[OFR2] Bi3SbY4 (Cmmm): computed bandgap energy = 0.00 eV
[GGA-PBEsol] AgSeTeY (Cmm2): V/N = 25.7 Å^3/atom
[r2SCAN+D3(BJ)-ATM] Li2O (Pnma) (remark: without LO-TO splitting): top zone-centre optical mode = 698 1/cm [measured: Li2O (antifluorite, Fm-3m): highest zone-centre phonon = 520 cm⁻¹ (powder, Raman spectroscopy)]
[SevenNet-l3i5 (machine-learned potential)] LiLuNiSn (F-43m), under biaxial strain of +2% in the (001) plane, other dimensions fixed: energy difference ΔE with respect to the unstrained lattice = 8.215 meV per atom, direction-averaged in-plane stress σip (positive for tension) = 3.725 GPa
[HSE] PdSi2Ta2 (Immm) (remark: without LO-TO splitting): top zone-centre optical mode = 506 1/cm
[GGA-PBEsol] Hf2Te (I4/mmm), fixed Ti2Te cell: DOS near EF (about ±0.2 eV) = 0.633 states/eV per atom, average electron speed at the Fermi level = 5.577 10⁵ m/s, directionally averaged bare plasma frequency = 5.664 eV, intraband plasma frequency ωp (E ∥ ab) = 5.353 eV, Drude plasma energy ħω_p along the c axis = 6.241 eV, ρ0λ averaged over transport directions = 9.643 10⁻¹⁶ Ω m²
[HSE06+D3(BJ)] GeHf2S4Se2 (Cm), -1.5% strain along the [010] axis, no transverse cell relaxation: lowest optical-branch frequency at the BZ center (negative for an imaginary mode) = 55.97 1/cm
[GGA-PBEsol] Rb2NbMnF6 (Fm-3m) (remark: doubtful: a reported test of magnetic order or of stability may not show what is said of it): net spin moment = 0.20 μB per atom